{"formula": "Nb1 O8 Ti1 V2", "sg": "Pm", "xc": "r2SCAN", "net magnetic moment μ [Bohr magnetons per atom]": 0.2}
{"formula": "Bi1 Mn1", "sg": "P63/mmc", "case": "at p = 4.5 GPa", "xc": "LDA", "D(E) averaged from about 0.2 eV below to about 0.2 eV above E_F [states/eV per atom]": 1.351, "mean carrier speed at the Fermi energy [10⁵ m/s]": 2.417, "spin polarisation of the electronic states near the Fermi level [%]": -54.47, "maximum atom-resolved spin moment [μB]": 2.607, "observed": "Bi1 Mn1 (low-temperature phase, NiAs type, P63/mmc) at ambient pressure: ordered moment 4 μB (for Mn, 10 K, neutron diffraction)"}
{"formula": "rutile GeO2", "xc": "PBE", "ΔE (vs. C2/c phase) [meV per atom]": -90.03}
{"formula": "ordered Ga1.5Al0.5O3", "sg": "Cm", "case": "uniaxial strain ∥ [001]: +1%", "xc": "PBEsol", "a-axis length [Å]": 12.08, "length of lattice vector b [Å]": 3.007, "c [Å]": 5.832, "D_calc [g/cc]": 5.372, "⟨d_NN⟩ [Å]": 1.859, "shortest center-to-vertex distance in the Ga coordination polyhedron [Å]": 1.838}
{"formula": "tetragonal YOCl", "sg": "P4/nmm", "xc": "LDA", "remark": "without LO-TO splitting", "top zone-centre optical mode [cm-1]": 536}
{"formula": "Ga1 Sb1", "xc": "PBE", "remark": "without LO-TO splitting", "top zone-centre optical mode [cm-1]": 210, "observed": "highest zone-centre phonon 225.6 cm⁻¹ (zinc blende, Raman scattering)"}
{"formula": "ordered In0.375Al0.625As", "sg": "P3m1", "xc": "HSE06@PBE", "calculated smallest direct gap [eV]": 1.284}
{"formula": "Al1 As3 In5 P3", "sg": "P3m1", "xc": "PBE+D3(BJ)", "remark": "doubtful: it includes the strain energy of another functional's geometry", "ΔE_f [eV/atom]": -0.2}
{"formula": "Fe3 Ga1 N1", "sg": "Pm-3m", "xc": "RPBE", "remark": "doubtful: a missing or small moment may come from starting with too little spin, or none", "ΔE_f [eV/atom]": 0.0}
{"formula": "Co2 Fe5 Ni1 Pt2", "sg": "P4/mmm", "case": "uniaxial strain ∥ [110]: +2%", "xc": "WC", "net magnetic moment μ [Bohr magnetons per atom]": 1.8}
{"formula": "Zn2SeTe", "sg": "P3m1", "xc": "GW (G0W0 from PBE)", "calculated smallest direct gap [eV]": 1.507, "observed": "ZnSe0.5Te0.5 (alloy, F-43m): band gap 2.3 eV"}
{"formula": "Pb1 Se1 Sn1 Te1", "sg": "R3m", "case": "biaxially strained by -2.4% in the (0001) plane", "xc": "PBE", "E_strained − E_unstrained [meV per atom]": 7.486, "average of the two in-plane principal stresses (tension taken as positive) [GPa]": -1.625}